Simulation summary

Q: What does PBE give for NiAs-type NiTe?
A: The average volume per atom is 19 Å³ per atom.
As measured, NiTe (P63/mmc) has a volume of 18.15 Å³/atom (diffraction).